Calculations on zircon-type yttrium orthovanadate with vdW-DF2 yield a volume of 14.1 Å³ per atom. In experiments on it, the volume is 13.28 Å³/atom (diffraction).
With PBEsol, we obtain for distorted inverse spinel lithium copper vanadate (remark: of the electrons alone, at long wavelengths) a refractive index of 2.76 and a birefringence of 0.864.
With vdW-DF3-opt2, we obtain for rutile zinc fluoride in No. 136 a volume of 11.8 Å³ per atom. Experiment gives it a volume of 11.56 Å³/atom (diffraction).
With optB86b-vdW, we obtain for lawsonite (CaAl<sub>2</sub>Si<sub>2</sub>O<sub>7</sub>(OH)<sub>2</sub>·H<sub>2</sub>O) in No. 63 a volume of 9.0 Å³ per atom. Experiment gives it a volume of 8.89 Å³/atom (296 K, diffraction).